HoMnO3 (space group P63cm); PET-OMat, Reuss's bound at 300 K, on a structure that the potential relaxed and DFT didn't; bulk modulus 143 GPa
Magnéli phase W10O29; HSE06; magnetic moment 0.00 μB per atom
RbTiO(PO4) (space group Pna21); LAK; formation energy -2.88 eV per atom
C11b Hf2Cu; revTPSS; lattice constant a 3.140 Å; lattice constant c 11.001 Å; vs measured: a = 3.17, c = 11.133 Å (MoSi2 type)
BaMnO3 (space group P63mc), on the r2SCAN+U structure; LC-ωPBE; theoretical least direct gap 9.31 eV
Gd5Si3 (space group P6_3/mcm); HSE06+D3; volume 24.1 Å³ per atom; vs measured: volume = 25.19 Å³/atom (diffraction)
alunite (KAl3(SO4)2(OH)6); RPBE; bulk modulus 36 GPa
Fe2MnGa (space group Fm-3m); BEEF-vdW; volume 12.3 Å³ per atom
chalcopyrite CdSnAs2 (space group I-42d), on the r2SCAN+rVV10 structure; HSE06 with spin-orbit coupling; theoretical band gap 0.19 eV; vs measured: band gap = 0.26 eV
beta-Ba2TiO4; r²SCAN+D4; theoretical band gap 4.82 eV
IrSi3 (space group P6_3mc); r²SCAN+D4; lattice constant a 4.715 Å; lattice constant c 6.345 Å; vs measured: a = 4.354, c = 6.628 Å (hexagonal IrSi3 type, powder)
CaZn2 (space group Imma); r²SCANh; formation energy -0.30 eV per atom; vs measured: formation enthalpy = -22.5 kcal/mol (298 K)
B1 KI; r²SCANh; theoretical least direct gap 5.13 eV; vs measured: band gap = 6.3 eV
V6O13 (space group C2/m); HSE06+D3; spin moment of V 0.80 μB; spin moment of O 0.22 μB
Cd4As2I3 (space group Pa-3), on the r2SCAN+rVV10 structure; r²SCAN0; theoretical least direct gap 3.14 eV
InF3 (space group R-3c); LDA; lattice constant a 5.084 Å; lattice constant c 14.561 Å; vs measured: a = 5.41, c = 14.377 Å (diffraction)
LaCuOS (space group P4/nmm); LAK; formation energy -2.26 eV per atom
Pb5S2I6 (space group C2/m), on the r2SCAN+rVV10 structure; r²SCANh; theoretical band gap 2.60 eV; vs measured: optical gap = 2.0 eV (approximate value, reflection spectra)
NaBa4Sb3O12 (space group Im-3m); r²SCAN+rVV10; formation energy -2.45 eV per atom
RbTbSe2 (space group R-3m); r²SCANh (remark: 4f levels left out); theoretical least direct gap 3.61 eV
tetragonal CsPb2Br5; LDA; isotropic shear modulus 12.4 GPa; isotropic Young's modulus 31.3 GPa; isotropic Poisson's ratio 0.260; elastic constant C11 46.9 GPa; elastic constant C12 25.0 GPa; elastic constant C13 12.6 GPa
alpha-PdSn2; RPBE; lattice constant a 6.652 Å; lattice constant c 25.072 Å; vs measured: a = 6.492, c = 24.363 Å (tetragonal, powder XRD)
rutile TiO2; PBE0; theoretical least direct gap 4.20 eV; vs measured: smallest direct gap = 3.2 eV (rutile)
KPb2Cl5 (space group P21/c); HSE06 (remark: it relaxed far from the starting structure; the highest polar mode's); TO phonon at Γ 214 cm⁻¹